Computed values

- lithium perchlorate (Pnma, #62): vdW-DF3-opt2 lattice constant a 8.667 Å, cell parameter along the b axis 6.741 Å, unit-cell parameter c 4.815 Å; vs observed: a = 8.657, b = 6.913, c = 4.832 Å (diffraction, on the paper's own axes)
- MnGa4 (Im-3m): rev-vdW-DF2 lattice constant a 5.578 Å; vs observed: a = 5.596 Å (cubic PtHg4 type, 300 K, powder X-ray diffraction)
- Pb3O4 (P42/mbc): vdW-DF3-opt2 V/N 19 Å^3/atom; vs observed: volume = 18.20 Å³/atom (293 K, diffraction)
- D022 VPt3 (I4/mmm): PBE0 net magnetic moment μ 0.3 μ_B/atom; vs observed: saturation moment per atom = 0.025 μB (4.2 K, high-field magnetization to 150 kOe)